First-principles data

Formula & Symmetry & System & Functional & Remark & Result & expt. \\
\hline
CuZr4Mg & P4/mmm, No. 123 & Al replacing Mg (Al_Mg), substitution level 1/4 & BLYP & doubtful: it includes the strain energy of another functional's geometry & substitution energy -0.60 eV & - \\
PdTa5(110) & P4/mmm, No. 123 & thickness t = 7.0 Å & LDA & doubtful: it includes the strain energy of another functional's geometry & surface energy σ 2.90 J/m^2 & - \\
RuSn2 & I4/mcm & As substituting for Sn, 1 in 16 & r²SCAN & - & unit-cell edge length a 6.340 Å; c-axis lattice parameter 5.771 Å; ⟨dNN⟩ (dopant site, 15-fold coordination) 3.196 Å; ΔV_atom/V_atom -1.263 % & - \\
palmierite-type V2Sr3O8 & - & - & r²SCAN & - & unit-cell edge length a 5.618 Å; c-axis lattice parameter 20.17 Å; ρ 4.453 g/cm3; average nearest-neighbor distance ⟨dNN⟩ 1.889 Å; average distance d_avg from V to the 4 nearest atoms 1.712 Å & a = 5.619, c = 20.105 Å (powder, 295 K, combined X-ray and neutron Rietveld refinement) \\